Compound & Symmetry & System & Method & Remark & Result & experiment \\
\hline
triclinic RhCd$_{8}$In$_{15}$Ge$_{8}$As$_{32}$ & P1, #1 & - & r2SCAN+rVV10 & - & E$_{f}$ -0.21 eV atom⁻¹ & - \\
tetragonal GaAl$_{8}$ & I4/mmm, #139 & - & DFT-r2SCAN & - & particle elongation (Gibbs–Wulff construction) 1.01; particle flatness (Wulff model) 1; fractional area of the dominant set of symmetry-equivalent faces on the Wulff polyhedron 56 %; average surface energy of the equilibrium crystal shape 0.92 J m-2; E$_{f}$ of a 5 nm nanoparticle 0.142 eV atom⁻¹; equilibrium crystal shape (ECS) sphericity Ψ 0.95 & - \\
monoclinic Cd$_{4}$SiS$_{6}$ & Cc, #9 & - & DFT-HSE06 & - & calculated smallest direct gap 2.56 eV; calculated E$_{g}$ (with SOC) 2.55 eV; volumetric mass density 4.27 g/cm3; E$_{hull}$ (compound itself excluded from the hull) 5 meV/atom & band gap = 2.75 eV (monoclinic), density = 4.422 g/cm³ (monoclinic, calculated from X-ray cell) \\
hexagonal ZrTaNi$_{6}$ & P$\bar{6}$m2, #187 & - & DFT-r2SCAN & - & E$_{f}$ -0.38 eV atom⁻¹ & - \\
orthorhombic K$_{2}$CuTaS$_{4}$ & Fddd, #70 & - & the study of doping limits (r2SCAN, against HSE06's band edges) & - & n-type doping limit below the CBM 0.92 eV; E$_{pin}$(p-type) − E$_{VBM}$ -0.08 eV; lesser of the p-type doping limit above E$_{V}$ and the n-type doping limit below E$_{C}$ -0.08 eV & - \\
rhombohedral Cd$_{2}$In$_{2}$O$_{5}$ & R3m, #160 & - & DFT-HSE06 & - & smallest vertical energy difference, up to 5 eV, between the electron band and the next band near the conduction band edge in HSE06 1.98 eV & - \\
monoclinic Ag$_{5}$Al(0 0 1) surface & C2/m, #12 & - & DFT-r2SCAN & on the Ag side of (001), next to Ag & r2SCAN H$_{2}$(g) dissociative chemisorption barrier 1.048 eV; TS energy for H$_{2}$ bond scission calculated with the r2SCAN meta-GGA 1.05 eV; r²SCAN co-adsorption energy of adjacent H$_{2}$ fragments 0.32 eV & - \\
monoclinic Zn$_{2}$Al$_{2}$S$_{5}$(0 0 1) surface & P2$_{1}$, #4 & - & DFT-r2SCAN & on (001), next to Al and S & r2SCAN H$_{2}$(g) dissociative chemisorption barrier 0.604 eV; kinetic barrier to dissociation of surface-bound H$_{2}$ with the r2SCAN meta-GGA 0.73 eV; TS energy for H$_{2}$ bond scission calculated with the r2SCAN meta-GGA 0.60 eV; r²SCAN co-adsorption energy of adjacent H$_{2}$ fragments -0.20 eV & - \\
orthorhombic GdBCO & Pmmm, #47 & - & r2SCAN+U & - & bulk modulus B$_{0}$ 121 GPa & bulk modulus = 155 GPa (powder, oxygen content 7-δ, high-pressure X-ray diffraction) \\
NaHf4N5 & I4/m & - & DFT-r2SCAN & - & volume 11.6 Å^3/atom & - \\
orthorhombic Ta$_{2}$CoB$_{2}$ & Immm, #71 & - & DFT-r2SCAN & - & G 204 GPa; Young's modulus 494 GPa & - \\
ZrTi5N6 & C2/m & (131) surface & the study of adsorption in BEEF-vdW (on RPBE's structures) & - & BEEF-vdW ensemble spread of the O* binding energy 0.38 eV & - \\
SmCu6In6 & Immm & - & DFT-r2SCAN & - & bulk modulus B$_{0}$ 97 GPa & - \\
orthorhombic calcium titanate & Pnma, #62 & - & HSE06+D3 & - & calculated VBM–CBM gap 4.01 eV & band gap = 3.6 eV (approximate) \\
trigonal Ba$_{4}$Nb$_{2}$O$_{9}$ & P321, #150 & - & DFT-r2SCAN & - & net spin moment 0.00 μB/atom & - \\
orthorhombic Pd$_{3}$Ag$_{4}$(1 1 0) surface & Immm, #71 & - & RPBE & on (110), next to Pd & dissociative adsorption barrier of gas-phase H$_{2}$ (RPBE) 0.12 eV; RPBE energy of the H$_{2}$ dissociation transition state relative to the gas-phase molecule and clean surface 0.12 eV; RPBE dissociative adsorption energy of H$_{2}$ (adjacent fragments) -0.48 eV & - \\
monoclinic PbZn$_{4}$Ti$_{5}$O$_{16}$ & Cm, #8 & - & r2SCANh & - & calculated VBM–CBM gap 3.01 eV & - \\
monoclinic Ag$_{2}$ZnSiTe$_{2}$Se$_{2}$ & C2, #5 & - & DFT-HSE06 & - & calculated VBM–CBM gap 1.25 eV & - \\
hexagonal YHf$_{3}$N$_{4}$(0001) surface & P6$_{3}$/mmc, #194 & - & RPBE & - & N adsorption energy (RPBE) -0.44 eV & - \\
orthorhombic Si$_{2}$(CN$_{2}$)N$_{2}$ & Aea2, #41 & - & evGW0 from r2SCAN & - & minimum direct band gap (evGW0) 7.42 eV & - \\
monoclinic SbTe$_{5}$(1 0 2) surface & P2/m, #10 & - & r2SCAN+rVV10 & perhaps lowered by a distortion & surface energy per unit area 0.33 J m-2 & - \\
monoclinic RhBiSb(0 1 0) surface & P2$_{1}$/c, #14 & - & DFT-r2SCAN & - & surface energy per unit area 0.90 J m-2 & - \\
monoclinic Cu$_{2}$Al$_{2}$Te$_{3}$Se & C2, #5 & - & DFT-HSE06 & - & calculated smallest direct gap 2.05 eV; calculated E$_{g}$ (with SOC) 1.89 eV & - \\
orthorhombic Sr$_{11}$Ag$_{4}$In$_{9}$ & Cmmm, #65 & - & DFT-r2SCAN & - & volume 31.0 Å^3/atom & - \\
monoclinic calcium monocarbide & C2/m, #12 & - & rev-vdW-DF2 & - & volume 21.8 Å^3/atom & - \\
Ti5Si3 & I4/mcm & - & DFT-r2SCAN & - & G 82 GPa; Young's modulus 209 GPa & Ti5Si3 (P63/mcm): shear modulus = 96 GPa (single crystal, Hill average of elastic constants measured by resonance), Young's modulus = 268 GPa (nanoindentation) \\
tetragonal CaAg$_{2}$Ge$_{2}$ & I4/mmm, #139 & neutral missing calcium atom (v$_\text{Ca}$) & DFT-r2SCAN & - & change in net magnetic moment per vacancy 0.00 Bohr magnetons & - \\
tetragonal Ga$_{8}$SnGeSb$_{4}$Te$_{2}$ & P$\bar{4}$2m, #111 & - & r2SCAN+rVV10 & - & G 32 GPa; Young's modulus 80 GPa & - \\
AgAuSe & Cmcm & - & DFT-r2SCAN & - & E$_{f}$ -0.11 eV atom⁻¹ & - \\
monoclinic Er$_{2}$C$_{2}$Se & C2/c, #15 & - & DFT-r2SCAN & - & bulk modulus B$_{0}$ 90 GPa & - \\
rhombohedral ScInO$_{3}$ & R$\bar{3}$, #148 & - & HSE06 with spin-orbit coupling where it matters, at 300 K & - & m*$_{DOS}$,e (HSE06) 0.45 m0 & - \\
Ca3TeO6 & P21/c & - & DFT-HSE06 & - & calculated VBM–CBM gap 5.45 eV & - \\